Formula, Symmetry, Case, Functional, Result, measured
MgV2O4, "R3m, #160", -, WC, electronic density of states near the Fermi level (within about 0.4 eV) 0.491 states/eV per atom; spin polarization near the Fermi level 92.79 %; largest on-site spin moment 1.915 μB, "MgV2O4 (tetragonally distorted spinel, I-4m2): ordered moment = 0.47 μB (for V, neutron diffraction)"
Mg4Pd3In, "P4/mmm, #123", "Sn-on-Mg substitution (Sn(Mg)), 1 in 16", DFT (PBEsol), electronic density of states near the Fermi level (within about 0.4 eV) 0.335 states/eV per atom, -